MgN4Si2Zn (P21), uniaxial strain ∥ [001]: -3% by LDA => calculated E_g^dir 3.905 eV
B1 SrTe, uniaxial strain ∥ [111]: -1% by PBE0@PBE => calculated E_g^dir 3.997 eV; vs observed: unstrained SrTe (Fm-3m): smallest direct gap = 3.6 eV (optical spectroscopy)
In3N6Sc2Y (C2) by rSCAN => calculated E_g^dir 2.174 eV
Al2MgS2Se2 (R-3m) by LDA => calculated E_g^dir 2.068 eV
GeMg2N4Si (Pc), under an applied pressure of 10 GPa by PBE => calculated E_g^dir 4.086 eV
HfO4Zr (R-3m) by PBE => calculated E_g^dir 3.729 eV
Ba4O12SnZr3 (P4/mmm), biaxially strained by -2% in the (001) plane by vdW-DF-cx => calculated E_g^dir 3.028 eV
AlGaN2 (P3m1), biaxially strained by -2.4% in the (0001) plane by HSE06@PBE => calculated E_g^dir 3.943 eV
GeMg4O8Si (P3m1) by HSE06@PBE => calculated E_g^dir 5.607 eV
AsGaInSb (P3m1), [0001]–[1-100] shear strain: +4.5% by HSEsol => calculated E_g^dir 0.329 eV
Mg3S3SeZn (Pmm2) by HSE06@PBE => calculated E_g^dir 3.653 eV
α-Li3N, uniaxial strain ∥ [0001]: +0.5% by GW (G0W0@PBEsol) (remark: doubtful: the differences between the cells may be largely numerical noise or rounding) => calculated E_g^dir 2.056 eV
MoS4W (P-6m2), biaxially strained by +2% in the (0001) plane by TPSS => calculated E_g^dir 1.319 eV; vs observed: unstrained MoS4W (alloy, P63/mmc): smallest direct gap = 1.92 eV (80 K, reflectance)
Br3NY2 (Ibam), under an applied pressure of 4.5 GPa by PBE0@PBE => calculated E_g^dir 5.080 eV
CdS2Zn (P-4m2) by PBE0 => calculated E_g^dir 3.098 eV
AlNbO4 (P21/c), under an applied pressure of 9 GPa by PW91 => calculated E_g^dir 2.219 eV
3R-MoSSe (R3m) by HSE06@PBE => calculated E_g^dir 2.166 eV
Ba2F8PbSn (P4mm) by HSE06@PBE => calculated E_g^dir 4.434 eV
AlGaSb2 (P-4m2) by PBE => calculated E_g^dir 0.517 eV
F6PdRb2 (Fm-3m) by r²SCAN => calculated E_g^dir 2.712 eV
Al2InN4Sc (P-42m), at the lattice parameters of InGaAl2N4 by SCAN => calculated E_g^dir 3.261 eV
Ge3SiO8 (P2/m), -0.8% uniaxial strain along [001] by PBE => calculated E_g^dir 1.875 eV
ZnGe2ZrO5 (P3m1) by HSE06@PBE => calculated E_g^dir 2.088 eV
BaTiO3 (Amm2), -1% biaxial strain in the (100) plane by PBE => calculated E_g^dir 2.302 eV; vs observed: unstrained BaTiO3 (tetragonal, P4mm): smallest direct gap = 3.13 eV (single crystal, 298 K, from k^2 extrapolation, optical absorption edge)